Task: estimate the GGA-PBEsol result for V5CN4 in R-3m (at 3 GPa).
Answer: mean density of states in a window of roughly ±0.2 eV centred on E_F 0.718 states/eV per atom

Q: What does GGA-PBE give for TiSiC2 in P3m1?
A: The formation enthalpy is -0.2 eV atom⁻¹.

Q: What does GGA-PBEsol give for WMoC in P3m1?
A: The mean density of states in a window of roughly ±0.2 eV centred on E_F is 0.463 states/eV per atom and the ⟨v_F⟩ is 6.595 10⁵ m/s.

Task: estimate the GGA-PBE result for Ba2 O6 Pb1 Ti1 in Amm2, orthorhombic.
Answer: effective mass of electrons 0.57 m_0

Task: estimate the MACE-MPA-0 (machine-learned potential) result for ordered In0.5Al0.5Sb in Cm, monoclinic (uniaxial [010] strain of +1%).
Answer: volume per atom 26 Å³/atom

Task: estimate the DFT-LDA result for simple cubic bismuth.
Answer: ρ 10.66 g/cm³, mean distance to the closest neighbouring atom 3.193 angstrom, a-axis lattice constant 3.193 angstrom and average distance from the Bi site to its 6 nearest neighbors 3.193 angstrom
As measured, Bi (R-3m) has a density of 9.78 g/cm³.

Q: What does GGA-PBEsol give for Al1 Ga1 In2 O6 in R3, rhombohedral?
A: The a-axis lattice constant is 5.171 angstrom, the c is 14.02 angstrom, the ρ is 6.482 g/cm³, the mean distance to the closest neighbouring atom is 1.962 angstrom, the minimum distance from Ga to its nearest neighbors is 1.954 angstrom and the longest Ga–neighbour distance in the first coordination sphere is 2.070 angstrom.

Task: estimate the AM05 result for cubic cesium germanium triiodide in Pm-3m, cubic.
Answer: theoretical minimum direct energy gap 0.403 eV
When CsGeI3 (R3m) is measured, the band gap is 1.51 eV (20 K, band-edge photoluminescence peak).